Computed values

compound	symmetry	system	method	remark	computed VBM–CBM gap [eV]	expt.
Mg5Ni	No. 123	(110)-oriented surface, 8.8 Å thick layer	r2SCAN+rVV10	-	0.00	-
GeSi2O6	No. 15	(001)-oriented surface, 9.0 Å thick layer	hybrid DFT (HSE06)	-	4.15	-
PtAu5Ag4	No. 123	(101)-oriented surface, 11.3 Å thick layer	hybrid DFT (HSE06)	-	0.00	-
PtPd2Ge4	R-3m	-	GAM	-	0.00	-
Sc4GaC2Bi	No. 187	(11-20)-oriented surface, 8.4 Å thick layer	hybrid DFT (HSE06)	-	0.00	-
Li2EuGeS4	No. 121	(100)-oriented surface, 13.0 Å thick layer	DFT-PBEsol	doubtful: the gap is so narrow that the bands may be crossed or inverted	0.13	bulk Li2EuGeS4 (I-42m): optical gap 2.54 eV (reported as an indirect gap, at an unstated temperature)
NbNO	No. 109	-	PBEsol+DMFT	-	1.82	NbNO (P21/c): optical gap 2.1 eV (at an unstated temperature, on a film)
CaHgSn	-	(10-10) film, about 8 Å thick	HISS+SOC	-	0.00	-
Ba2PdGe	-	(11-20) slab, approximately 9 Å thick, indexed in the ordered unit cell, with Pt on the outermost Pd sites	DFT-PBEsol	-	0.00	-
FeSbSe	P21/c	(010) surface, 12.1 Å film	r2SCAN+rVV10	-	0.18	-
2H-CuAlO2	-	(10-10)-oriented surface, 9.9 Å thick layer	N12-SX	-	2.89	-
SrLa4Pt4	-	(100) slab, ≈10-Å-thick layer, indices in the ordered crystal's lattice basis	HISS	-	0.00	-